Computed values

With HSE06, we obtain for TlLa₂Te in Cmcm (remark: without LO-TO splitting) a top optical phonon of 147 cm-1.
Calculations on AuPd₃ in I4/mmm with EAM (force field) (remark: without LO-TO splitting) yield a top optical phonon of 190 cm-1.
With PET-OMAD-S (machine-learned potential), we obtain for Hf2NbCN2 in I4/mmm (remark: without LO-TO splitting) a top optical phonon of 656 cm-1.
With LDA, we obtain for Ca₃Se₂Te in P3̄m1 (remark: without LO-TO splitting) a top optical phonon of 252 cm-1.
Calculations on Al₂Zn₂Se₅ in P3̄m1 with r²SCAN+D3(BJ) (remark: without LO-TO splitting) yield a top optical phonon of 478 cm-1.
Calculations on SO₂ in P2₁ with r²SCAN+D3(BJ) (remark: without LO-TO splitting) yield a top optical phonon of 1322 cm-1. In experiments on SO2 (Aea2), the highest zone-centre phonon is 1322 cm⁻¹ (infrared absorption).
With r2SCAN, we obtain for Mo₂C in P3̄m1 (remark: without LO-TO splitting) a top optical phonon of 600 cm-1.
Calculations on SnP₃ in Pmm2 with MACE-MPA-0 (machine-learned potential) (remark: doubtful: it relaxed to a cell whose proportions differ from the given one's by over 8%; without LO-TO splitting) yield a top optical phonon of 340 cm-1.
Calculations on AcSCl in F4̄3m (+1% isotropic strain within the (111) plane) with PBEsol (remark: without LO-TO splitting) yield a top optical phonon of 222 cm-1.
With HSE06, we obtain for AlIrZrMg in F4̄3m (lattice parameters set to MgZrIrIn values) (remark: without LO-TO splitting) a top optical phonon of 305 cm-1.
With r2SCAN, we obtain for InGa5Bi6 in P3m1 (on the lattice of InGa5Sb6) (remark: without LO-TO splitting) a top optical phonon of 210 cm-1.
Calculations on NaRuF6 in R-3 with PBEsol (remark: doubtful: it relaxed to a cell whose proportions differ from the given one's by over 8%; without LO-TO splitting) yield a top optical phonon of 652 cm-1.
Calculations on WSSe in R3m (+1% isotropic strain within the (0001) plane) with rev-vdW-DF2 (remark: without LO-TO splitting) yield a top optical phonon of 405 cm-1. In experiments on WSSe (P3m1), the highest zone-centre phonon is 422 cm⁻¹ (film, 1 layer, 10 K, Raman).
With MACE-MPA-0 (machine-learned potential), we obtain for FeLiF₆ in P312 (lattice parameters set to LiRuF₆ values) (remark: without LO-TO splitting) a top optical phonon of 488 cm-1.
With HSE06, we obtain for L12 Pd₃Fe (at 2.5 gigapascals) (remark: without LO-TO splitting) a top optical phonon of 226 cm-1.
With PBEsol, we obtain for Cu2CdSnTe4 in I-42m (+1.5% uniaxial strain along [100]) (remark: without LO-TO splitting) a top optical phonon of 183 cm-1. Measurements on unstrained Cu2CdSnTe4 (I-42m) find a highest zone-centre phonon of 196 cm⁻¹ (powder, Raman).